DFT results

MoNbCN (#186), substitutional P on the C site, substituted fraction x = 1/8 / GGA-PBE / ΔE_sub 0.65 eV
vacancy-ordered double perovskite PdRb2Cl6, (111) slab, 22.8 Å thick film / r²SCAN / electron affinity χ 5.50 eV
Al2V3TiC2 (#156) / r²SCAN (remark: doubtful: it includes the strain energy of another functional's geometry) / ΔE_f -0.67 eV/atom
IrNiGe2 (P21/m), (010) surface, 5.4 Å film / GGA-PBEsol / surface formation energy 1.80 J/m^2
TaSe2, neutral vacancy on the Se sublattice in a sheet, Se-rich limit, 36-atom supercell / r²SCAN (remark: doubtful: it includes the strain energy of another functional's geometry) / energy of formation 1.51 eV
Co6Ru (#12) / GGA-PBEsol / conventional unit-cell parameter β 97.90 °
Al4GaSb5 (#44), (100) slab, 8.7 Å thick film / r²SCAN / surface formation energy 0.63 J/m^2
Al3GaO6 (#146), neutral vacancy on the Al sublattice (site 3 of 3), 40 atoms/cell / GGA-PBEsol (remark: doubtful) / calculated largest eigenvalue gap in the neighborhood of the Fermi level 4.412 eV; vs experiment: Al3GaO6 (alloy, R-3c): band gap = 7.88 eV (film, XPS energy-loss onset)
Fe3O4 (#227), substitutional Mn on the Fe site (4-fold site), substituted fraction x = 1/12 / WC (remark: not the ground state) / density of states N(E) averaged over approximately E_F ± 0.4 eV 0.819 states/eV per atom / spin polarization near the Fermi level -85.86 % / total spin moment m_s of the cell 25 μ_B / maximum atom-resolved spin moment 3.971 μ_B
beta-PtI2 (#14), (110) slab, 10.3 Å thick film / PET-OMAD-S (machine-learned potential) / surface formation energy 0.21 J/m^2
proustite Ag3AsS3 / GGA-PBEsol / cell length a 10.63 Å / lattice constant c 8.776 Å / density 5.737 g/cm³ / ⟨d_NN⟩ 2.349 Å / average distance from As to its 3 nearest neighbors 2.301 Å; vs experiment: a = 10.816, c = 8.695 Å (proustite, 299 K, X-ray diffraction), density = 5.6 g/cm³
SnTiS2Se2, substitutional Bi on the Sn site in a sheet, x_Bi = 16.7% / r²SCAN / density of states N(E) averaged over approximately E_F ± 0.4 eV 0.203 states/eV per atom
Cu3Au-type Pt3Ti / LDA (remark: doubtful) / density of states N(E) averaged over approximately E_F ± 0.2 eV 0.375 states/eV per atom
CoCu (C2/m), (100) surface, 8.1 Å film / r²SCAN / vacuum work function 4.83 eV
alpha-GeTe (R3m), (11-20) surface, 6.2 Å film / BLYP / electron affinity χ 3.98 eV; vs experiment: GeTe (R3m): electron affinity = 4.2 eV (2e+20 carriers per cm³, from Al-Al2O3-GeTe junction, tunnelling)
In3TiO6 (#146) / GGA-PBE / density 6.375 g/cm³ / ⟨d_NN⟩ 2.075 Å / cell length a 5.507 Å / lattice constant c 14.53 Å / average distance from In to its 6 nearest neighbors 2.253 Å / average distance from Ti to its 6 nearest neighbors 2.048 Å
GaN, thin film exposing the (110) face, thickness ≈ 8 Å, B substituted for the outermost Ga / LDA / electron affinity χ 4.94 eV
Mn2CoZnF8 (P2/m) / LDA+U / V/N 11.4 A^3/atom
TiGe2O6 (C2/c), (001) surface, 7.9 Å film / GGA-PBEsol (remark: doubtful: the result may have an error that comes from the set-up or the analysis) / ionization potential (IP) 7.02 eV
HfZrTi2Se8 (Pm), neutral Ti vacancy (site 1 of 2), 24-atom cell, from the pure elements / MACE-MPA-0+D3(BJ) (machine-learned potential) / energy of formation 4.16 eV
ZnCuSe2 (#160), (11-20) slab, 7.8 Å thick film / r²SCAN / density of states N(E) averaged over approximately E_F ± 0.2 eV 0.531 states/eV per atom
PtZrGe2 (#31), (010) slab, 12.5 Å thick film / SCAN / vacuum work function 3.86 eV
AlY3N4 (#215) / GGA-PBE (remark: doubtful: it includes the strain energy of another functional's geometry) / ΔE_f -1.31 eV/atom
Li4NH (#15), substitutional C on the N site, substituted fraction x = 1/4 / r²SCAN / total spin moment m_s of the cell 1 μ_B / maximum atom-resolved spin moment 0.467 μ_B